* TbSF (space group P4/nmm, no. 129): DFT (PBEsol) D(E) averaged from about 0.2 eV below to about 0.2 eV above EF 2.360 states/eV per atom, electron spin polarization in an energy window around EF -100 %, largest atomic spin magnetic moment 5.795 Bohr magnetons
* CsTcF6 (space group R-3m, no. 166), (0001) biaxial strain, ε = -3%: r2SCAN meta-GGA cell parameter a 5.468 Å, c-axis length 16.15 Å, density 4.108 g/cm³, average distance from each atom to its closest neighbor 2.037 Å, minimum first-shell distance around F 1.876 Å, largest F–ligand distance in the first coordination shell 1.876 Å
* NaTaI6 (space group C2/m, no. 12): PET-MAD-S 1.6+D3(BJ) (machine-learned potential) atomic volume 38 Å3/atom
* cubic hafnia: DFT (PBEsol) (remark: without LO-TO splitting) highest optical phonon frequency at Γ 580 cm^-1; vs lab value: HfO2 (monoclinic, P21/c): highest zone-centre phonon 774 cm⁻¹ (highest Raman-active mode, Raman spectroscopy)
* VS (space group I41md): r2SCAN meta-GGA Debye temperature from elastic constants 664.0 K
* CuScSeTe (space group R3m, no. 160), -4.5% strain applied along the [11-20] axis: MACE-MPA-0 (machine-learned potential) energy relative to the unstrained structure 5.852 meV/atom, uniaxial normal stress (compression negative) -1.456 GPa
* Y8AlSb3Te4 (space group R-3m, no. 166): GAM (remark: doubtful: it includes the strain energy of another functional's geometry) ΔHf -0.6 eV/atom
* ScAsO3 (space group R3m): HSE06 hybrid DFT bulk modulus 93 GPa
* TiPt2S2Se4 (space group P3m1), at 0.5 GPa: r2SCAN+rVV10 elastic constant C33 34.09 GPa, elastic constant C44 20.48 GPa, Hill-averaged Poisson ratio 0.244
* RhCo3C (space group Pm-3m, no. 221): SCAN+rVV10 D(E) averaged from about 0.2 eV below to about 0.2 eV above EF 0.763 states/eV per atom, electron spin polarization in an energy window around EF -64.55 %, largest atomic spin magnetic moment 1.830 Bohr magnetons
* LiTiIrSi (space group F-43m, no. 216): r2SCANh calculated VBM–CBM gap 1.8 eV
* MgLa4Ag2Zn (space group R-3m), +1% uniaxial strain along [0001], other dimensions held: r2SCAN meta-GGA D(E) averaged from about 0.2 eV below to about 0.2 eV above EF 1.046 states/eV per atom, energy relative to the unstrained structure 0.680 meV/atom, uniaxial normal stress (compression negative) 0.766 GPa
* VHfS2Se2 (space group C2/m, no. 12): r2SCAN+rVV10 D(E) averaged from about 0.2 eV below to about 0.2 eV above EF 0.328 states/eV per atom, electron spin polarization in an energy window around EF 74.16 %, largest atomic spin magnetic moment 1.371 Bohr magnetons
* Y3PBi2 (space group P-3m1, no. 164): SevenNet-0 (machine-learned potential) atomic volume 28 Å3/atom
* HgO (mercury(II) oxide) (space group P63mc, no. 186): rev-vdW-DF2 average distance from each atom to its closest neighbor 2.248 Å, cell parameter a 3.834 Å, c-axis length 5.609 Å, shortest interatomic distance involving Hg 2.248 Å
* Pd3In2Sn3 (space group R-3m), at 5 GPa: DFT (PBEsol) D(E) averaged from about 0.2 eV below to about 0.2 eV above EF 0.362 states/eV per atom
* Mg4Pb3S6Se (space group R3m, no. 160): r2SCAN meta-GGA calculated lowest direct bandgap 1.400 eV
* Ba2ZnWO6 (barium zinc tungstate) (space group Fm-3m, no. 225): PET-OMAD-S (machine-learned potential) atomic volume 13 Å3/atom; vs lab value: volume 13.37 Å³/atom (diffraction)
* AgBC4N4 (silver tetracyanoborate) (space group P-43m, no. 215), -1.6% strain applied along the [001] axis: MACE-MPA-0 (machine-learned potential) atomic volume 19 Å3/atom
* Zr2Mn6B (space group Fm-3m), spins 120° order: DFT (PBEsol) atomic volume 12 Å3/atom
* Al6N2P3Sb (space group Pm): MACE-MPA-0 (machine-learned potential) wavenumber of the lowest-lying optical phonon at the Brillouin zone centre (negative if imaginary) 67.92 cm^-1
* SnSi2O6 (space group C222), -1.2% biaxial strain in the (001) plane: rigid-ion Morse (force field) energy relative to the unstrained structure 1.463 meV/atom, average in-plane normal stress (+ tensile, − compressive) -1.146 GPa
* CsTlTaCl6 (space group P3m1), +3% biaxial strain in the (0001) plane, other dimensions held: MACE-MPA-0 (machine-learned potential) (remark: doubtful: it relaxed to a cell whose proportions differ from the given one's by over 8%) energy relative to the unstrained structure 5.795 meV/atom, average in-plane normal stress (+ tensile, − compressive) 0.748 GPa
* TiRu6Si5 (space group Cmmm), +0.5% uniaxial strain along [010]: MACE-MPA-0 (machine-learned potential) atomic volume 13 Å3/atom